Simulation summary

| Compound | Symmetry | System | Functional | Remark | Result | experimental value |
|---|---|---|---|---|---|---|
| FeCoB(011) surface | Fmmm | - | r2SCAN meta-GGA | - | work function 4.40 eV | - |
| P4S6 | P21/c | - | r2SCAN+rVV10 | - | volume 23.5 Å³ per atom | - |
| Sr3PbTe4 | Pm-3m | - | r2SCAN+rVV10 | - | mass per unit volume 5.60 g/cc; formation energy with respect to competing phases 6 meV atom⁻¹; cohesive energy of the solid 4.02 eV/atom | - |
| Ca3Zn3Sb4 | I-43d | temperature: 300, bands: hse06, carriers: electrons, doping: 19 | AMSET without the carriers' screening of phonons (r2SCAN's bands fitted to HSE06's, with spin-orbit coupling) | - | electron mobility at 300 K (AMSET) 359 cm²/(V s); electron mobility μ_e at 300 K along the second-highest-mobility axis (AMSET) 359 cm²/(V s); fraction of electron scattering due to polar phonons in the pure crystal at 300 K 96 %; polar optical phonon scattering rate of electrons in the pure crystal at 300 K 23.4 per ps; AMSET-calculated mobility at 300 K for an electron concentration of 10¹⁹ cm⁻³ 300 cm²/(V s); electrical conductivity at an electron concentration of 10¹⁹ cm⁻³ and 300 K (AMSET) 481 S/cm | - |
| (NO)(AsF6) | P1 | - | r2SCAN+rVV10 | - | ΔH_f -1.81 eV/atom | - |
| Gd5Zn2As3O5 | P3m1 | - | LAK | - | volume 18.1 Å³ per atom | - |
| zinc-blende CdSe | - | - | HSE06 hybrid DFT | - | calculated lowest direct bandgap 1.52 eV; calculated band gap with SOC 1.39 eV | band gap 1.7 eV (zincblende, 300 K), band gap 1.7 eV (sphalerite, 300 K, direct) |
| GaGeP(01-18) surface | P3m1 | - | r2SCAN meta-GGA | may be polar | γ_surf 0.99 J m⁻² | - |
| Zn3Al | P4/mmm | - | r2SCAN meta-GGA | - | mass per unit volume 6.24 g/cc; formation energy with respect to competing phases 36 meV atom⁻¹; cohesive energy of the solid 1.97 eV/atom; total density of states (TDOS) at E_F 0.31 per eV per atom | - |
| BaRe2O8 | Fddd | - | G0W0@r2SCAN (with r2SCAN's spin-orbit coupling added) | - | calculated lowest direct energy gap at the G0W0 level including spin–orbit interaction 6.95 eV; calculated difference between the direct and fundamental band gaps (G0W0+SOC) 0.02 eV | - |
| CaGaC3 | Pmmm | - | r2SCAN meta-GGA | - | mass per unit volume 3.43 g/cc; formation energy with respect to competing phases 320 meV atom⁻¹; cohesive energy of the solid 5.52 eV/atom; total density of states (TDOS) at E_F 0.23 per eV per atom | - |
| Cu4Ga3 | R3m | - | r2SCAN meta-GGA | - | shear modulus G 21 GPa; Young's modulus (Y) 59.5 GPa | - |
| Cs2WO3(TeO3) | Pnma | (012) slab | r2SCAN meta-GGA | - | γ_surf 0.28 J m⁻² | - |
| Ca2InGa2Si3O12F | P21/m | - | r2SCAN meta-GGA | - | energy separation to the next conduction band at the CBM 1.65 eV; minimum splitting between the top two valence bands near the VBM 0.02 eV; minimum eigenvalue of the hole effective-mass tensor 1.70 mₑ; highest hole effective mass in any crystal direction 26.45 mₑ; magnitude of the exchange splitting of the valence band edge 0.00 eV; separation ΔE between the top valence band and the next lower band at the hole band edge 0.20 eV | - |
| Y2Zr3W3N12 | I41/acd | - | a learned potential, Reuss's bound at 300 K, on a structure that the potential relaxed and DFT didn't | - | MLIP-predicted bulk modulus (Reuss average) at 300 K 184.8 GPa | - |
| CaZn2Al2Ge2 | P-3m1 | - | r2SCAN meta-GGA | - | shear modulus G 48 GPa; Young's modulus (Y) 114 GPa | - |
| KFeO2 | Pbca | - | r2SCAN+U | - | largest atom-resolved magnetic moment 3.68 μB; μ_0M_s 0.00 T; magnetic energy difference ΔE = E_other − E_FM (lowest-energy other order) -312 meV per magnetic atom | ordered moment 3.91 μB (for Fe, neutron powder diffraction) |
| AlSiPN4 | R-3 | temperature: 300, grain: 20 | Boltzmann equation in PET-MAD, on a structure that the potential relaxed and DFT didn't | - | relative weight of the Wigner coherence term in κ_lat at 300 K (BTE with an ML interatomic potential) 2.03 %; relative weight of the four-phonon channel in the scattering of phonons that carry heat, from MLIP-based Boltzmann transport at 300 K 3.2 %; phonon MFP at 50% of cumulative κ_L at 300 K from the Boltzmann transport equation with an MLIP 287.4 nm; aa component of the lattice thermal conductivity tensor at 300 K (phonon Boltzmann equation, ML interatomic potential) 38.63 W/(m·K); lattice thermal conductivity along the b axis at 300 K from the Boltzmann transport equation with a machine-learning potential 38.63 W/(m·K); lattice thermal conductivity along the c axis at 300 K (BTE, MLIP) 61.33 W/(m·K) | - |
| MoZnAl2 | I4/mmm | - | r2SCAN meta-GGA | - | line resistivity at 8 nm linewidth and 300 K (square cross-section, r2SCAN) 74.9 μΩ-cm | - |
| CeBiNTe2 | P4/nmm | - | HSE06 hybrid DFT | - | calculated lowest direct bandgap 0.96 eV | - |
| NbReTe(111) surface | F-43m | - | r2SCAN meta-GGA | may be polar | γ_surf 1.57 J m⁻² | - |
| ScNbB4 | Immm | - | r2SCAN meta-GGA | - | ΔH_f -0.96 eV/atom | - |
| Pa2Fe3Co | Cmcm | - | r2SCAN meta-GGA | - | mass per unit volume 12.35 g/cc; formation energy with respect to competing phases 22 meV atom⁻¹; cohesive energy of the solid 5.32 eV/atom; total density of states (TDOS) at E_F 0.95 per eV per atom | - |
| BeCdZn2P4(10-2) surface | P21 | - | r2SCAN meta-GGA | - | γ_surf 0.70 J m⁻² | - |